Calculated properties

When Zr2PdH2 (space group I4/mmm) is calculated with DFT (r2SCAN), the formation energy from the elements is -0.59 eV per atom.
We ran DFT (r2SCAN) on Ca₃Cu₂FeN₄ (space group Pmmm) and found that its formation energy from the elements is -0.55 eV per atom.
When BiPdTe (space group P3̄m1) is calculated with r2SCAN+rVV10, the formation energy from the elements is -0.28 eV per atom.
We ran DFT (r2SCAN) on NaAgAu2 (space group P4/mmm) and found that its formation energy from the elements is -0.18 eV per atom.
We ran DFT (r2SCAN) on TiIr (space group P4/mmm) and found that its formation energy from the elements is -0.93 eV per atom.
When GdMo₂Al₄ (space group I4/mmm) is calculated with DFT (r2SCAN), the formation energy from the elements is -0.40 eV per atom.
We ran DFT (r2SCAN) on Zr₂Si₂SbTe (space group P4mm) and found that its formation energy from the elements is -0.73 eV per atom.
We ran r2SCAN+rVV10 on (HF)₃(NF₃) (space group R3) and found that its formation energy from the elements is -1.18 eV per atom.
When CsAgF4 (space group I-4m2) is calculated with DFT (r2SCAN), the formation energy from the elements is -1.85 eV per atom.
We ran hybrid DFT (HSE06) on CdSnTeO₆ (space group R3) and found that its formation energy from the elements is -1.19 eV per atom.
We ran DFT (r2SCAN) on Lu₂MgRu (space group P4/mmm) and found that its formation energy from the elements is -0.38 eV per atom.
We ran DFT (r2SCAN) on thorium titanate (space group C2/c) and found that its formation energy from the elements is -3.61 eV per atom. Experiment gives ThTi2O6 (brannerite, C2/m) a formation enthalpy of -3095 kJ/mol, or -3.5642 eV/atom (drop solution calorimetry).
We ran DFT (r2SCAN) on lithium tetrahydridoborate (space group F4̄3m) and found that its formation energy from the elements is -0.31 eV per atom. Experiment gives LiBH4 (Pnma) a formation enthalpy of -184.7 kJ/mol, or -0.319 eV/atom (298 K).
When K₂NaP (space group F4̄3m) is calculated with r2SCAN+rVV10, the formation energy from the elements is -0.37 eV per atom.
When FeOCl-type zirconium nitride bromide is calculated with r2SCAN+rVV10, the formation energy from the elements is -1.91 eV per atom.
We ran DFT (PBEsol) on CuSn₃S₈ (space group P3̄m1) and found that its formation energy from the elements is -0.22 eV per atom.
We ran r2SCAN+rVV10 on cubic antiperovskite Na₃HSe and found that its formation energy from the elements is -0.86 eV per atom.
We ran r2SCAN+rVV10 on KNaCl2 (space group Imma) and found that its formation energy from the elements is -2.18 eV per atom.
When Na₂Cu₂MgTe₃ (space group P6₃mc) is calculated with DFT (r2SCAN), the formation energy from the elements is -0.71 eV per atom.
We ran DFT (r2SCAN) on Ti₂NbIn (space group Fm3̄m) and found that its formation energy from the elements is -0.16 eV per atom.
When ordered K₀.₅Na₀.₅H (space group R3̄m) is calculated with rev-vdW-DF2, the formation energy from the elements is -0.24 eV per atom.
We ran DFT (PBE) on Sc₂GaC (space group P6₃/mmc) and found that its formation energy from the elements is -0.54 eV per atom.
When ordered CsSn₀.₅Ge₀.₅Br₃ (space group Cm) is calculated with r2SCAN+rVV10, the formation energy from the elements is -1.29 eV per atom.
We ran r2SCAN+rVV10 on MoTe2 (space group Pmn21) and found that its formation energy from the elements is -0.29 eV per atom. Measurements on MoTe2 (P21/m) find a formation enthalpy of -84 kJ/mol (powder, 298.15 K, quoted from O'Hare and Hope).